DFT results

When C5H8N4O4 (Cc) is measured, the volume is 9.56 Å³/atom (293 K, diffraction). optB88-vdW gives C5H8N4O4 [Cc, no. 9] a cell volume per atom of 9.1 Å3/atom.
LDA gives AgCu [P4/mmm, no. 123] a D(E) averaged from about 0.2 eV below to about 0.2 eV above E_F of 0.286 states/eV per atom and a mean Fermi velocity ⟨v_F⟩ of 10.01 10⁵ m/s.
HSE12 gives VGe2 [Pnma, no. 62] a cell volume per atom of 14.9 Å3/atom.
HISS gives Pd5Ag2Te [I4mm, no. 107] (-1.2% strain applied along the [001] axis) a calculated band-gap energy of 0.00 eV.
r²SCAN predicts that WCrSi4C6 [P3m1, no. 156] (ε_biax = +1.6% in the (0001) plane) has a magnetic moment of 0.17 μB/atom.
MACE-MPA-0 (machine-learned potential) gives RbNaZnS2 [C2/c] a cell volume per atom of 26.2 Å3/atom.
SCAN gives Hf3TiO8 [P-4m2] (on the lattice of Hf3ZrO8) a calculated direct band gap of 2.633 eV.
r²SCAN predicts that Hf4InGa [Cmmm, no. 65] (+2.4% strain applied along the [010] axis) has a largest In–ligand distance in the first coordination shell of 2.981 Å and a strain averaged over the two transverse directions of -0.988 %.
r²SCAN predicts that L10 FeNi (remark: without LO-TO splitting) has a highest phonon wavenumber at q = 0 (without LO–TO splitting) of 305 cm⁻¹.
PBEsol predicts that RuPt2AgCu4 [R-3m, no. 166] (ε_biax = +1.5% in the (11-20) plane) has a cell length c of 20.90 Å, a density of 13.19 g/cc, a mean distance to the closest neighbouring atom of 2.564 Å, a shortest bond length from Pt to its first coordination sphere of 2.556 Å, a largest Pt–ligand distance in the first coordination shell of 3.050 Å and a lattice strain perpendicular to the (11-20) planes of -1.273 %.
HSE06 gives KInCl3 [R3, no. 146] a m_e* of 0.62 m_e.
PBEsol gives SrPdGa [P-62m, no. 189] (remark: without LO-TO splitting) a highest phonon wavenumber at q = 0 (without LO–TO splitting) of 168 cm⁻¹.
TM gives ZrNbCN [Pmma, no. 51] (ε_biax = +0.5% in the (001) plane) a reflectivity at 589 nm of 36.95 %, a n at 589 nm of 2.449, an extinction coefficient at 589 nm of 1.908, a n at 193 nm of 2.118 and an extinction coefficient at 193 nm of 2.284.
PBEsol gives CuAlTe2 [P42/m, no. 84] a compression modulus of 11 GPa.
rev-vdW-DF2 gives SrAcFeO4 [I4mm] (spins parallel) a calculated band-gap energy of 0.00 eV.
When LiTaO3 (R3c) is measured, the smallest direct gap is 4.9 eV (298 K). HSE06 gives LiTaO3 [Cmmm, no. 65] a calculated direct band gap of 4.431 eV and a harmonic average of the effective mass of holes over crystal directions of 1.904 m_e.
rVV10 predicts that C6H6In2F2O4 [P-1, no. 2] has a m_e* of 0.98 m_e.
HSE06 predicts that Ir4SiGe [Pmn21, no. 31] (in the Co4SiGe lattice) has a calculated band-gap energy of 0.00 eV.
r²SCAN gives ScRhGe [P-62m, no. 189] (+1.6% strain applied along the [11-20] axis) a D(E) averaged from about 0.2 eV below to about 0.2 eV above E_F of 0.383 states/eV per atom, a strain energy of 2.532 meV atom⁻¹ and a uniaxial stress (+ tensile, − compressive) of 2.976 GPa.
rev-vdW-DF2 gives Hf4TiSe8Te2 [P3m1, no. 156] an enthalpy of formation of -1.18 eV per atom.
rSCAN gives Fe2Pt6CuAg [Cm, no. 8] a D(E) averaged from about 0.2 eV below to about 0.2 eV above E_F of 0.558 states/eV per atom, a DOS spin polarization near E_F of -35.48 % and a highest spin magnetic moment among all atomic sites of 3.356 μB.
r²SCAN gives chalcopyrite ZnSiAs2 a cell volume per atom of 21.5 Å3/atom.
In experiments on Ti2N (P42/mnm), the volume is 12.37 Å³/atom (diffraction). AM05 gives ε-Ti2N [P42/mnm, no. 136] a cell volume per atom of 12.0 Å3/atom.
LDA gives RuPt8 [I4/mmm] (remark: doubtful: it includes the strain energy of another functional's geometry) an enthalpy of formation of 0.03 eV per atom.